[TPSS] tetragonal ordered GeTe₀.₅S₀.₅ (#123): mean atomic volume = 23.8 Å3/atom
[PET-MAD-S 1.6 (machine-learned potential)] monoclinic ordered Mg₀.₂₅Zn₀.₇₅S₀.₇₅Se₀.₂₅ (#8): mean atomic volume = 21.2 Å3/atom
[GGA-PBE] monoclinic ordered YTa₀.₅Nb₀.₅O₄ (#3): mean atomic volume = 12.5 Å3/atom
[rSCAN] tetragonal CoPd (#123): mean atomic volume = 13.1 Å3/atom
[PET-MAD-S 1.6+D3(BJ) (machine-learned potential)] rhombohedral ordered Bi₂Te₀.₅Se₂.₅ (#160): mean atomic volume = 29.7 Å3/atom
[GGA-PBEsol] cubic nickel(II) sulfide (#225): mean atomic volume = 12.6 Å3/atom [experiment: NiS (R3m): volume 13.96 Å³/atom (diffraction)]
[PET-OMat-S (machine-learned potential)] cubic InCo (#221): mean atomic volume = 15.3 Å3/atom
[MACE-MPA-0 (machine-learned potential)] trigonal ordered Sn₀.₂₅Si₀.₇₅ (#156): mean atomic volume = 24.0 Å3/atom